CSi$_{2}$ [P$\bar{3}$m1] / DFT-LDA / density of states within about 0.2 eV of the Fermi level: 0.218 states/eV per atom
MgLaYO$_{4}$ [I4mm] / LDA (VWN) / mean electron effective mass: 0.54 m_e
CrCoSi$_{6}$P$_{6}$ [P2$_{1}$] / DFT (PBE) / largest spin moment on one atom: 2.560 μB
GeIn3SbSe7 [P3m1], -1.5% biaxial strain in the (0001) plane / PBE0 / theoretical smallest direct gap: 1.675 eV
Ca3LaVO6 [C2/c] / PBE+U / lattice constant a: 9.425 Å / lattice constant b: 9.625 Å / lattice constant c: 6.637 Å / β of the conventional cell: 90.50 °
In$_{2}$BSb$_{3}$ [P$\bar{3}$m1], (11$\bar{2}$0) biaxial strain, ε = -1% / PET-OMAD-S (machine-learned potential) / volume: 23 Å³/atom
TaCr3O8 [Pc] / PBE+U / lattice constant a: 4.456 Å / lattice constant b: 5.831 Å / lattice constant c: 9.998 Å / β of the conventional cell: 90.20 °
SnGeSb$_{4}$Te$_{8}$, two-dimensional crystal, ε$_{xx}$ = +2%, other strain components zero, x ∥ shortest lattice vector / HSE03 / ionization energy: 5.0 eV
CdCoMnO$_{4}$ [Pmmn] / PBE+U / largest spin moment on one atom: 3.250 μB
Mn$_{2}$TeSe [P3m1], opposite spins on successive (11$\bar{2}$0) layers / DFT (PBEsol) / net magnetic moment: 0.0 μB/atom
Ni2In-type Cu$_{2}$In / DFT (PBE) / volume: 16 Å³/atom
cadmium difluoride, two-dimensional crystal, +1% equibiaxial in-plane strain / DFT (PBE) / electron affinity: 4.9 eV
Hf$_{2}$Ag [I4/mmm] / DFT (PBEsol) / volume: 20 Å³/atom
LiTaO3 [R-3c] / DFT-LDA (remark: doubtful: it includes the strain energy of another functional's geometry) / formation energy: -3.0 eV/atom; vs experiment: LiTaO3 (hexagonal, R3c): formation enthalpy = -1419.2 kJ/mol (298 K)
InAlO$_{3}$ [Cm] / MACE-MPA-0 (machine-learned potential) / bulk modulus: 89 GPa
Ni$_{4}$AgCuSn$_{2}$ [Pm] / PW91 (remark: doubtful: it includes the strain energy of another functional's geometry) / formation energy: 0.0 eV/atom
MnCoAlSi [F$\bar{4}$3m], +1.5% strain applied along the [111] axis / DFT (PBE) / lattice constant a: 5.652 Å / density: 6.217 g/cm³ / mean distance to the nearest neighbour: 2.435 Å / shortest distance from Al to its first shell of neighbours: 2.439 Å / longest distance from Al to its first shell of neighbours: 2.471 Å / mean transverse strain: -0.385 %
TaNbN$_{2}$ [C2] / WC / theoretical smallest direct gap: 0.515 eV
NiFe [P$\bar{6}$m2] / DFT (PBEsol) / density: 8.836 g/cm³ / mean distance to the nearest neighbour: 2.475 Å / lattice constant a: 2.475 Å / lattice constant c: 4.058 Å / mean distance from the Ni site to its 12 nearest neighbours: 2.478 Å; vs experiment: NiFe (tetrataenite, P4/mmm): density = 8.275 g/cm³ (calculated from cell)
Al₂GaInN₄ [P4̄2m] / DFT (PBEsol) / formation energy: -0.9 eV/atom
Fe2Pt3Pd3 [P4mm] / SevenNet-l3i5 (machine-learned potential) / volume: 15 Å³/atom
In$_{5}$GaTe$_{4}$Se$_{2}$, two-dimensional crystal / HSE06 hybrid DFT / electron affinity: 3.6 eV
Zr [Ibam] / DFT (PBE) / volume: 23 Å³/atom; vs experiment: Zr (Im-3m): volume = 23.72 Å³/atom (diffraction)
TiZrNTe$_{2}$, two-dimensional crystal, +0.75% equibiaxial in-plane strain / DFT (PBEsol) / mean distance to the nearest neighbour: 2.476 Å / height between the outermost atoms: 6.340 Å / shortest distance from Te to its first shell of neighbours: 2.795 Å / longest distance from Te to its first shell of neighbours: 2.934 Å
NbTiBa₂O₆ [P4/mmm], lattice fixed to that of Ba₂HfNbO₆ / r2SCAN meta-GGA / density of states within about 0.2 eV of the Fermi level: 0.231 states/eV per atom
YbZrWO$_{6}$ [P4mm] / SevenNet-l3i5 (machine-learned potential) / volume: 14 Å³/atom
1T-palladium ditelluride, (0001) biaxial strain, ε = -0.8% / DFT (PBEsol) / lattice constant a: 4.008 Å / lattice constant c: 5.111 Å / density: 8.448 g/cm³ / mean distance to the nearest neighbour: 2.691 Å / shortest distance from Te to its first shell of neighbours: 2.691 Å / longest distance from Te to its first shell of neighbours: 2.691 Å; vs experiment: unstrained PdTe2 (Cd(OH)2 (C6) type, P-3m1): density = 8.33 g/cm³ (single crystal, pycnometry); unstrained PdTe2 (CdI2 type (C6), P-3m1): a = 4.03, c = 5.12 Å
CuGaTe2 [I41/amd] / DFT (PBEsol) / bulk modulus: 70 GPa; vs experiment: CuGaTe2 (chalcopyrite, I-42d): bulk modulus = 44 GPa
MgCd$_{2}$SnO$_{4}$ [Amm2], +1% strain applied along the [010] axis / optB86b-vdW / mean electron effective mass: 0.36 m_e
W$_{3}$MoSe$_{6}$Te$_{2}$ [Pmm2], +3.6% shear, axes [010] and [001] / optB88-vdW / hole mass (harmonic mean over directions): 1.003 m_e
HfZr2SiO8 [C222] / DFT (PBE) / formation energy: -3.1 eV/atom
Fe$_{3}$NiB$_{4}$ [Cm], -1% strain applied along the [100] axis / DFT (PBE) / longest distance from Ni to its first shell of neighbours: 2.223 Å / mean transverse strain: 0.308 %